First-principles data

At the DFT-r2SCAN level, Pd6PtBi (P4/mmm) shows a C11 of 250 GPa, a C12 of 115 GPa, a C13 of 154 GPa, a C33 of 202 GPa, a C44 of 53.5 GPa and a C66 of 12.6 GPa.

At the DFT-r2SCAN level, CuIrRh2 (P4/mmm, No. 123) shows a ρλ along the worst axis of 9.41 ×10⁻¹⁶ Ω m².

At the DFT-r2SCAN level, LaOSe (Cmce, No. 64) shows an O quadrupolar coupling constant CQ (absolute value) of 0.450 MHz, a max. NQR freq. (O) of 0.121 MHz, an EFG Vzz (Se) of 53.7 ×10²¹ V/m² and an asymmetry parameter η of the Se EFG tensor of 0.02.

At the r2SCAN+rVV10 level, C12H16FNO4 (P-1, No. 2) shows an enthalpy of formation of -0.36 eV per atom.

According to r2SCAN+rVV10 shifted to the HSE06 gap, CaS4Sb2 (C2, No. 5) has a zero-frequency electronic refractive index of 2.76, a high-frequency relative permittivity of 7.64, a refractive index n (λ = 589 nm) of 3.05, a Δn (long-wavelength limit) of 0.269, a birefringence Δn at 589 nm of 0.369 and a direct optical absorption onset E_onset at 1 μm⁻¹ of 2.67 eV.

According to r2SCAN+rVV10, KCaAsO4·8H2O (Amm2) has an energy above the convex hull of 0.0 meV/atom, an atomization energy per atom of 3.88 eV per atom and a theoretical density of 2.09 g/cm3.

According to r2SCAN+rVV10, AgBiPdSe3 (P2_12_12_1, No. 19) has a volume of 23.5 A^3/atom.

At the DFT-r2SCAN level, Cm(CN2)Cl (P2_1/m, No. 11) shows a total magnetic moment of 0.00 μB per formula unit.

At the DFT-r2SCAN level, Pr6Fe13Hg (I4/mcm) shows a net non-4f magnetic moment of 30.62 μB per formula unit, a magnetization excluding 4f moments of 0.91 T and a spin polarization P at EF (%, excl. 4f moments) of -42.

According to DFT-r2SCAN, In3LaMgNi (Pmma, No. 51) has an enthalpy of formation of -0.47 eV per atom.

At the DFT-r2SCAN level, S4Ti2V (C2/m, No. 12) shows a first-neighbor distance r(Ti–S) of 2.41 Å and a first-neighbor distance r(V–S) of 2.44 Å.

Experimentally, LaTiO3 (Pnma) has a band gap of 0.2 eV (300 K, optical conductivity). At the DFT-HSE06 level, lanthanum titanium trioxide (R-3c, No. 167) shows a computed direct band gap of 2.45 eV.

According to DFT-r2SCAN, AuIrLa2Mg4 (Amm2, No. 38) has a C11 of 79.1 GPa, a C12 of 58.7 GPa, a C13 of 33.5 GPa, a C22 of 74.7 GPa, a C23 of 53.1 GPa and a C33 of 107 GPa.

At the DFT-r2SCAN level, scandium metaphosphate (Cc, No. 9) shows a ∂Eg/∂p of 79.1 meV/GPa, a computed bandgap volume deformation potential αV of -3.83 eV, a computed V(∂Eg^dir/∂V) of -3.79 eV and a bulk modulus of 48.5 GPa.

At the r2SCAN+U level, Mo4O24P7 (P-1, No. 2) shows an energy above the convex hull of 21 meV/atom and a theoretical density of 3.45 g/cm3.

At the DFT-r2SCAN level, Ba2Pd4Zn3Ga (P-4m2) shows a Ba 5d partial density of states at the Fermi level per eV per Ba atom of 0.61, a Pd 4d partial density of states at the Fermi level per eV per Pd atom of 0.23, a Zn 3d partial density of states at the Fermi level per eV per Zn atom of 0.007, a Ga 4s partial density of states at the Fermi level per eV per Ga atom of 0.060 and a Ga 4p partial density of states at the Fermi level per eV per Ga atom of 0.79.